How well do first-principles methods describe Eu2Au2Sn5 (P21/m)?

Volume: expt.: 25.04 Å³/atom (diffraction) | calculated: r2SCAN 25.39 Å³/atom